First-principles data

| formula | space group | case | theory | remark | result | measured |
|---|---|---|---|---|---|---|
| MgCr₄O₈ | F-43m | non-spin-polarized | PBE | doubtful | electronic density of states near the Fermi level (within about 0.4 eV) 0.561 states/eV per atom | - |
| zincite (ZnO) | - | applied [1-100]–[0001] shear of +3.6% | PBE0@PBE | - | calculated direct gap E_g,dir 3.137 eV | unstrained ZnO (P63mc): band gap 3.37 eV (powder, 10 K, photoluminescence) |
| Y₂Sc₃N₅ | R-3m | (0001)-plane biaxial strain: -3% | PET-OMat-S (machine-learned potential) | - | cell volume per atom 12.2 Å^3/atom | - |
| β-Li3PO4 | Pmn21 | +1.5% biaxial strain in the (100) plane | PET-MAD-S 1.6 (machine-learned potential) | - | elastic strain energy 1.925 meV/atom; mean in-plane stress (negative in compression) 2.114 GPa | - |
| HfZr3O8 | I-42m | - | r2SCAN | - | conduction-band effective mass 0.85 mₑ | - |
| CdCl2 | R-3m | -1.5% uniaxial strain along [1-100] | LDA | - | calculated direct gap E_g,dir 3.300 eV | unstrained CdCl2 (R-3m): band gap 6.4 eV (single crystal, near-normal-incidence reflectance) |
| Mo₄AlSe₈ | F-43m | - | PBEsol | - | cell volume per atom 19.9 Å^3/atom | - |
| Cd₃S₂Se | Cm | - | vdW-DF2 | - | cell volume per atom 29.6 Å^3/atom | - |
| fluorite-type SiO₂ | Fm-3m | - | GW (G0W0@PBE) | - | calculated bandgap 3.34 eV | SiO2 (quartz, P3121): band gap 9.0 eV (approximate) |
| MoN | I4/mmm | - | r2SCAN+rVV10 | doubtful: it includes the strain energy of another functional's geometry | relative energy E_rel (reference: P63mc structure) 263.0 meV/atom | - |
| HfSiO4 | F-43m | -1% biaxial strain in the (001) plane | GW (G0W0@LDA) | - | calculated bandgap 7.31 eV | unstrained HfSiO4 (amorphous): band gap 6.0 eV |
| HfWO₄ | Pc | (010)-plane biaxial strain: -0.8% | PBE | - | longest center-to-vertex distance in the Hf coordination polyhedron 2.180 Å; out-of-plane strain normal to (010) 0.753 % | - |
| HfCo₂ | Fd-3m | pressure: 3 GPa | LDA | - | electronic density of states near the Fermi level (within about 0.2 eV) 1.239 states/eV per atom | - |
| fcc Ni | - | - | PBE | - | electronic density of states near the Fermi level (within about 0.2 eV) 1.690 states/eV per atom; average Fermi velocity 2.742 10⁵ m/s; spin polarization ratio near the Fermi energy -79.94 %; maximum spin magnetic moment on a single atom 0.647 μB | ordered moment 0.6 μB (fcc, for Ni, 0 K, neutron diffraction) |
| Fe₅Co₄Pt | P4/mmm | - | r2SCAN | doubtful: it includes the strain energy of another functional's geometry | enthalpy of formation -0.21 eV per atom | - |
| K₂Ga₂S₃Se | P3m1 | - | PBE+D3(BJ) | - | calculated bandgap 0.00 eV | - |
| WHfTe₄ | - | ultrathin sheet, biaxially strained in plane by +1.5% | PBE | - | elastic strain energy 4.182 meV/atom; average in-plane stress (tensile positive) 1.105 N/m | - |
| GeSi₂N₄ | Pm | (100)-plane biaxial strain: -1.2% | HSE06@PBE | - | calculated bandgap 5.55 eV | - |
| MgAl₂S₂Se₂ | C2 | - | PET-OMat-S (machine-learned potential) | - | lowest zone-center optical phonon frequency (negative if imaginary) 86.31 cm⁻¹ | - |
| BaSrHf₂O₆ | P4/mmm | (110) plane strained biaxially by +1.6%, remaining dimensions unchanged | PBEsol | - | ⟨d_NN⟩ 2.234 Å; minimum first-shell distance around O 2.068 Å; longest center-to-vertex distance in the O coordination polyhedron 2.104 Å | - |
| CdCu₃SnSiO₈ | R3m | (0001) plane strained biaxially by -3%, remaining dimensions unchanged | HSE06 | - | net magnetization 0.21 μB per atom | - |
| ErGa₂ | P6/mmm | - | PBEsol | - | net magnetization 0.83 μB per atom | - |
| Sn₃CGe₂ | P3m1 | - | LDA | - | cell volume per atom 23.9 Å^3/atom | - |
| CoCu₄ | R-3m | - | PET-OMat-S (machine-learned potential) | - | cell volume per atom 11.6 Å^3/atom | - |